Benchmark for Rb2B4O7 (P-1)

Volume: measured: 12.80 Å³/atom (diffraction) | calculated: r²SCAN 12.8 Å³/atom